Calculated properties

compound & space group & case & theory & remark & result & experiment \\
\hline
C8H6F3NO & P-1 & - & r2SCAN+D3(BJ)-ATM & - & calculated lowest direct band-gap energy E_dir 3.824 eV & - \\
Mg5SrP4 & P-3m1 & - & SOGGA & - & calculated lowest direct band-gap energy E_dir 1.798 eV & - \\
MgSrO4 & C2 & +1.5% (100) biaxial strain & mBJ & - & calculated lowest direct band-gap energy E_dir 5.608 eV & - \\
Pb3Sn2HgS6 & C2/m & - & PBEsol0 & - & calculated lowest direct band-gap energy E_dir 1.027 eV & - \\
iodine pentafluoride (IF5) & Cmc2_1 & 4 GPa & GLLB-SC & - & calculated lowest direct band-gap energy E_dir 6.923 eV & - \\
C16H6Cl2N4 & P2_1/c & 1 GPa & HSE06+D3(BJ) & doubtful: the cell may not be fully relaxed & calculated lowest direct band-gap energy E_dir 2.319 eV; harmonic average of the effective mass of holes over crystal directions 2.834 m₀ & - \\
TaTl2RbSe4 & I-42m & - & rVV10 & - & calculated lowest direct band-gap energy E_dir 2.154 eV & - \\
C18H16N2O4 & P-1 & - & PBEsol0 & - & calculated lowest direct band-gap energy E_dir 4.316 eV & - \\
Mo4SeTe7 & P3m1 & -3.6% (0001) biaxial strain & rev-vdW-DF2 & - & calculated lowest direct band-gap energy E_dir 0.772 eV & - \\
p-chloranil (C6Cl4O2) & - & 3 GPa & r2SCAN+D3(BJ) & - & calculated lowest direct band-gap energy E_dir 1.393 eV & - \\
AlGaIn2As4 & R3m & - & HSE03 & - & calculated lowest direct band-gap energy E_dir 0.610 eV & - \\
RbTe & P-62m & 0.5 GPa & LC-ωPBE & - & calculated lowest direct band-gap energy E_dir 6.660 eV & - \\
cobalt phosphoselenide (CoPSe) & P2_1/c & - & HSE06 & - & calculated lowest direct band-gap energy E_dir 1.547 eV & - \\
Li2SiSeO6 & R3 & - & HSE06 & - & calculated lowest direct band-gap energy E_dir 5.855 eV; harmonic average of the effective mass of holes over crystal directions 2.947 m₀; shear modulus (VRH average) 55.93 GPa; isotropic Young's modulus in the Voigt–Reuss–Hill (VRH) scheme 142.6 GPa; elastic stiffness coefficient c11 371.4 GPa; elastic stiffness coefficient c12 119.3 GPa & - \\
hemusite (MoSnCu6S8) & - & [110]–[001] shear strain: +1.8% & SG4 & - & calculated lowest direct band-gap energy E_dir 0.604 eV & - \\
K3SF & Pm-3m & - & HSE06 & - & calculated lowest direct band-gap energy E_dir 3.412 eV; median photon energy of the optical transitions 7.141 eV & - \\
PbGe3SSe3 & Cm & -2.25% uniaxial strain along [010], other dimensions held & HSE06 & - & calculated lowest direct band-gap energy E_dir 0.802 eV; ΔE vs. the undeformed cell 3.732 meV/atom; uniaxial normal stress (compression negative) -2.202 GPa & - \\
WHfO5 & C2/m & +0.5% [001] uniaxial strain & HSE06@PBE & - & calculated lowest direct band-gap energy E_dir 4.023 eV & - \\
NiFr2H4 & I4/mmm & 1.5 GPa & DD-RSH-CAM & - & calculated lowest direct band-gap energy E_dir 4.731 eV; median photon energy of the optical transitions 12.11 eV & - \\
gallium(II) sulfide (GaS) & Pnnm & Pnnm starting model & HSE06 & - & calculated lowest direct band-gap energy E_dir 3.235 eV & GaS (P63/mmc): smallest direct gap 2.92 eV (modulated reflectance at room temperature) \\
scheelite SrWO4 & I41/a & - & r²SCAN & - & calculated lowest direct band-gap energy E_dir 4.845 eV & - \\
C31H19N3 & Cc & 3 GPa & r2SCAN+D3(BJ) & - & calculated lowest direct band-gap energy E_dir 2.326 eV & - \\
TiSeHBr & R3m & at the lattice parameters of HfSeHBr & GW (G₀W₀@HSE06) & - & calculated lowest direct band-gap energy E_dir 2.272 eV & - \\
AsSe & P21/c & -1% uniaxial strain along [010] & HSE06+D3(BJ) & - & calculated lowest direct band-gap energy E_dir 2.139 eV & - \\